Within MS2, CeTe3 (cerium tritelluride) (Cmcm) is found to have a formation energy per atom of -1.10 eV/atom.
InF3 (indium fluoride) (R-3c) was studied in LDA, where its theoretical E_g^dir equals 4.26 eV. Experiment gives InF3 (R-3c) a band gap of 8.2 eV.
Within HSE06+D3, α-germanium selenide (Pnma) (remark: D3 may have made this false) is found to have a theoretical band gap E_g of 1.38 eV. Measurements on GeSe (Pnma) find a band gap of 1.1 eV (orthorhombic distorted rocksalt).
C15 HfCo2 (Fd-3m) was studied in r²SCAN+D3, where its length of lattice vector a equals 6.859 Å. Measurements on it find a = 6.918 Å (C15 Cu2Mg type).
InCl3 (C2/m) was studied in HSEsol, where its length of lattice vector a equals 6.431 Å, its lattice constant b equals 11.133 Å, its lattice constant c equals 6.704 Å and its β angle equals 107.20 degrees. When it is measured, a = 6.415, b = 11.09, c = 6.292 Å (229.99 K, X-ray diffraction, on the paper's own axes).
orthorhombic germanium monosulfide was studied in LAK, where its cell volume per atom equals 24.6 A^3/atom. Experimentally, GeS (Pnma) has a volume of 20.48 Å³/atom (diffraction).
CdCl2 (R-3m) was studied in B3LYP (remark: it relaxed far from the starting structure; the highest of several in any direction), where its ω_LO(Γ) equals 222 cm^-1.
Within r²SCANh, NaCl-type tin telluride is found to have a bulk modulus K of 44 GPa. Experimentally, SnTe (Fm-3m) has a bulk modulus of 45.7 GPa (cubic, single crystal, 80 K, from single-crystal elastic constants).